First-principles data

With PBEsol, we obtain for Hf at the Y position (Hf_Y) in TbYFe4 (F-43m, No. 216) (sublattice concentration 1/4) a lattice parameter along the a axis of 7.062 angstrom, an average distance from the impurity site to the 16 nearest atoms of 2.920 angstrom and an atomic volume change ΔΩ/Ω_0 of -1.331 %. Calculations on the (100) surface of IrCoGeSi (P21) (13.8 Å film) with optB88-vdW yield a work function Φ of 4.54 eV. Calculations on Ir4ZnAlB4(110) (C2/m, No. 12) (slab thickness = 11.3 Å) with r2SCAN yield a work function Φ of 4.85 eV. With PBE, we obtain for S at the N position (S_N) (next to 6 Sc) in YSc4N5 (C2/m, No. 12) (sublattice concentration 1/15) a lattice parameter along the a axis of 10.89 angstrom, a length of lattice vector b of 3.280 angstrom, a lattice constant c of 8.047 angstrom, an average distance from the impurity site to the 6 nearest atoms of 2.466 angstrom and an atomic volume change ΔΩ/Ω_0 of 3.027 %. Calculations on GaP(110) (slab thickness = 9.6 Å) with PBEsol yield an ionization energy of 5.32 eV. Experiment gives the (110) surface of GaP (F-43m) an ionisation energy of 6.01 eV ((110) face). Calculations on PtHg2GaPb2(11-20) (R-3m, No. 166) (slab thickness = 9.5 Å) with r2SCAN yield a work function Φ of 4.20 eV. Calculations on Pt2Cu3 (R-3m, No. 166) with PET-MAD-S 1.6 (machine-learned potential) yield a mean atomic volume of 13.3 Å^3/atom. Calculations on CdHgSSe(11-20) (R3m, No. 160) (slab thickness = 6.4 Å) with PBEsol yield an ionization energy of 5.56 eV.